DFT results

Q: What does r2SCAN give for Zn2TcO4 [Imm2]?
A: The volume is 10.9 Å³ per atom.

Task: estimate the r2SCAN result for trigonal SrAlSiH [P3m1, no. 156].
Answer: volume 19.1 Å³ per atom

Task: estimate the r2SCAN result for tetragonal LiMnGaAs2 [P-4m2, no. 115].
Answer: volume 21.1 Å³ per atom

Task: estimate the r2SCAN result for orthorhombic BiIrSe [Pca2_1, no. 29].
Answer: volume 21.3 Å³ per atom

Q: What does r2SCAN give for Na2MgC4 [P42/nmc]?
A: The volume is 17.4 Å³ per atom.

Q: What does PBE give for monoclinic NaCoF3 [Cc, no. 9]?
A: The volume is 19.3 Å³ per atom.
Experimentally, NaCoF3 (Pnma) has a volume of 11.83 Å³/atom (293 K, diffraction).

Task: estimate the rev-vdW-DF2 result for tetragonal Ra3Ag2O4Br2 [I4/mmm, no. 139].
Answer: volume 21.8 Å³ per atom

Q: What does r2SCAN give for hexagonal LuScCo6B4 [P6/mmm, no. 191]?
A: The volume is 10.2 Å³ per atom.